DFT results

Formula  Symmetry  experiment  Theory  Remark  Result
cuprite cuprous oxide  -  volume 12.97 Å³/atom (diffraction)  DFT-HSE06  -  volume 13.1 Å³/atom
monoclinic lithium antimonate  C2/m, No. 12  -  DFT-r2SCAN  -  density 5.06 g/cm³; energy above competing phases 16 meV/atom; cohesive energy 4.37 eV/atom
tetragonal Ni5PdGaTe2  I4mm, No. 107  -  DFT-r2SCAN  -  formation energy -0.23 eV/atom
cubic Ba2CuH6  Fm-3m, No. 225  -  DFT-r2SCAN  -  density 4.65 g/cm³; energy above competing phases 72 meV/atom; cohesive energy 2.82 eV/atom; states at Fermi level 0.24 per eV per atom
B1 sodium hydride  -  -  DFT-HSE06  -  theoretical band gap 4.87 eV
rhombohedral Cs6LiPb8  R-3, No. 148  -  r²SCAN+rVV10  -  magnetic moment 0.06 μB/atom
orthorhombic zinc tetracyanonickelate  Cccm, No. 66  -  r²SCAN, of the electrons alone, at long wavelengths  -  refractive index 1.677; birefringence 0.295
orthorhombic InSn  Pmmm, No. 47  -  DFT-r2SCAN  -  formation energy 0.07 eV/atom
rhombohedral LaHfN2  R-3m, No. 166  -  r²SCAN+rVV10  -  formation energy -1.86 eV/atom
hexagonal YThGa4  P6/mmm, No. 191  -  DFT-r2SCAN  -  volume 21.5 Å³/atom
cubic palladium diarsenide  Pa-3, No. 205  -  isotropic Eliashberg theory in PBEsol  -  superconducting temperature by isotropic Eliashberg theory 0.0 K
trigonal Na2TiWO6  P31c, No. 159  -  DFT-HSE06  without LO-TO splitting  highest zone-center phonon 839 cm-1
cubic ordered Ba0.5Sr0.5O  Fd-3m, No. 227  -  DFT-r2SCAN  -  electron effective mass 0.56 m_e
monoclinic K2Zn2AlAs3  Pm, No. 6  -  DFT-r2SCAN  -  density 3.87 g/cm³; energy above competing phases -7 meV/atom; cohesive energy 2.72 eV/atom
trigonal SrLa4Ti4O15  P-3c1, No. 165  -  DFT-PBEsol  -  volume 12.0 Å³/atom
rhombohedral Li2H  R-3m, No. 166  -  rev-vdW-DF2  -  magnetic moment 0.00 μB/atom